| Formula | Symmetry | System | experiment | Theory | Remark | Result |
|---|---|---|---|---|---|---|
| NaO$_{2}$Rh | R3m, no. 160 | - | NaO2Rh (R-3m): band gap 1.8 eV (298 K, UV-vis diffuse reflectance) | PBEsol+DMFT | - | theoretical bandgap 2.26 eV |
| GeLi$_{2}$S$_{3}$SeTh | Pm, no. 6 | - | - | r2SCAN | - | electron effective mass 0.75 m0 |
| AsPSeTeZr$_{2}$ | Cm, no. 8 | - | - | r2SCAN | - | maximum zone-centre vibrational frequency of the computational cell 313.3 cm⁻¹; mixing energy relative to Zr$_{2}$As$_{2}$TeSe and Zr$_{2}$P$_{2}$TeSe in the Imm2 structure 0.580 meV per atom |
| TaTiSiC3 | P3m1 | - | - | HSE06 | - | average DOS within approximately ±0.2 eV of the Fermi level 0.256 states/eV per atom; arithmetic mean of the Voigt and Reuss shear moduli 72.47 GPa; E$_{VRH}$ 194.3 GPa; elastic stiffness c11 355.1 GPa; elastic stiffness c12 131.9 GPa; elastic stiffness c13 118.7 GPa |
| ordered Ge$_{0.25}$Si$_{0.75}$ | Cc, no. 9 | - | - | r2SCAN | - | shortest Si nearest-neighbour distance 2.317 Å; longest Si bond length in the first coordination shell 2.446 Å |
| Co2FeSn3 | Cmmm | - | - | PBEsol | not the ground state | volume per atom 16.6 A^3/atom |
| AlB$_{4}$N$_{5}$ | I-4, no. 82 | at 6 GPa | - | DD-RSH-CAM | - | theoretical direct band gap 6.955 eV |
| LuS$_{4}$Ta | C2/c, no. 15 | +1% uniaxial strain along [001] | - | PBEsol | - | volume per atom 20.3 A^3/atom |
| SrCaBiI | R3m | - | - | PET-OMAD-S (machine-learned potential) | without LO-TO splitting | highest-frequency Γ mode without LO–TO splitting 162 cm⁻¹ |
| MgNiO$_{2}$ | I4$_{1}$/amd, no. 141 | - | - | AM05+SOC | not the ground state | net magnetization 0.36 μB/atom |
| Cl$_{6}$CsV | R-3, no. 148 | - | - | PBEsol | - | arithmetic mean of the Voigt and Reuss shear moduli 4.78 GPa; E$_{VRH}$ 12.47 GPa; elastic stiffness c11 17.52 GPa; elastic stiffness c12 7.18 GPa; elastic stiffness c13 5.26 GPa |
| MgRh$_{4}$Sr | F-43m, no. 216 | - | - | PBEsol | - | lowest zone-centre optic mode frequency (negative when imaginary) 76.48 cm⁻¹ |
| S$_{8}$SnTiWZr | P-1, no. 2 | - | - | PBEsol | - | volume per atom 21.2 A^3/atom |
| RbTlCuAuI4 | C2 | +0.5% uniaxial strain along [100] | - | r2SCAN | - | strain energy per atom 0.059 meV per atom; uniaxial tensile stress (negative in compression) 0.095 GPa |
| Au$_{4}$Pt | I4/m, no. 87 | +0.75% biaxial strain in the (100) plane | - | EAM (force field) | - | volume per atom 17.5 A^3/atom |
| Ag$_{2}$LaNi$_{3}$ | Cmmm, no. 65 | on the lattice of LaNi3Cu2 | - | HSE06 | - | theoretical bandgap 0.00 eV |